{"formula": "Co-Ga compound Co3Ga", "sg": "Cmcm", "case": "spins ferromagnetic", "xc": "HSE06", "remark": "doubtful: the cell isn't fully relaxed", "volume per atom [Å^3/atom]": 12.5}
{"formula": "In2Te3 (indium(III) telluride)", "sg": "I41md", "xc": "PBEsol", "volume per atom [Å^3/atom]": 40.7, "measured": "In2Te3 (F-43m): volume = 35.18 Å³/atom (diffraction)"}
{"formula": "monoclinic silver carbonate", "case": "-1% uniaxial strain along [001]", "xc": "r2SCAN", "volume per atom [Å^3/atom]": 12.5, "measured": "unstrained Ag2CO3 (P21/m): volume = 12.57 Å³/atom (diffraction)"}
{"formula": "In2CdTe2", "sg": "P21/m", "xc": "PET-OMAD-S (machine-learned potential)", "volume per atom [Å^3/atom]": 29.2}
{"formula": "Ni-Cu-Ga compound Ni5CuGa4", "sg": "P4/mmm", "xc": "r2SCAN", "volume per atom [Å^3/atom]": 11.7}
{"formula": "Sr3NiN2O", "sg": "P4/mmm", "case": "+1.5% biaxial strain in the (001) plane", "xc": "r2SCAN", "volume per atom [Å^3/atom]": 18.4}
{"formula": "Cu2MnHfS4", "sg": "I-42m", "xc": "PBEsol", "volume per atom [Å^3/atom]": 19.3}
{"formula": "ordered VS1.5Se0.5", "sg": "P3m1", "xc": "r²SCAN+D3(BJ)", "volume per atom [Å^3/atom]": 17.9}
{"formula": "La4IrO7 (lanthanum iridium oxide)", "sg": "C2/m", "xc": "vdW-DF-cx", "volume per atom [Å^3/atom]": 15.3}
{"formula": "BaAsO3", "sg": "Fm-3m", "xc": "vdW-DF2", "volume per atom [Å^3/atom]": 14.7}
{"formula": "Ir-Sn compound Ir7Sn", "sg": "Fm-3m", "xc": "SevenNet-0 (machine-learned potential)", "volume per atom [Å^3/atom]": 15.2}
{"formula": "Rh-Ni compound Rh5Ni2", "sg": "I4/mmm", "case": "at 8 GPa", "xc": "PET-OMat-S (machine-learned potential)", "volume per atom [Å^3/atom]": 12.7}